zircon-type ytterbium orthovanadate
functional: r2SCAN
D_calc: 6.18 g/cm³

LaPtSb (space group P63/mmc)
functional: r2SCAN
energy liberated on incorporation of N2: 0.65 eV per molecule
relative mass taken up as N2 in the first step: 3.1 %

monoclinic LiBiO2 (space group C2/c)
functional: r2SCAN
mean atomic volume: 14.8 Å3/atom
measured: LiBiO2 (Ibam): volume = 14.51 Å³/atom (diffraction)

hexagonal HfBeGa (space group P63/mmc)
functional: r2SCAN
enthalpy of formation: -0.47 eV/atom

La2MgVO6 (space group R-3)
functional: r2SCAN+U
net magnetic moment μ: 0.10 μ_B/atom

orthorhombic SrMgSn (space group Pnma)
functional: r2SCAN
D_calc: 4.31 g/cm³
energy relative to the most stable decomposition products: -76 meV per atom
cohesive energy: 2.92 eV/atom
N(EF): 0.02 per eV per atom

tetragonal PrPd4Zn2 (space group I4/mmm)
functional: r2SCAN
enthalpy of formation: -0.64 eV/atom

monoclinic KCrMoF7 (space group Cm)
functional: r2SCAN+U
net magnetic moment μ: 0.00 μ_B/atom

orthorhombic LiTaNb (space group Cmme)
functional: r2SCAN
enthalpy of formation: 0.04 eV/atom

orthorhombic CoFe3Al2O8 (space group Imm2)
functional: r2SCAN+U
mean atomic volume: 10.2 Å3/atom

tetragonal TlAgF3 (space group I4/mcm)
functional: r2SCAN
D_calc: 7.44 g/cm³
cohesive energy: 3.12 eV/atom
N(EF): 0.23 per eV per atom

cubic FeCuBe4 (space group F-43m)
functional: r2SCAN
enthalpy of formation: -0.07 eV/atom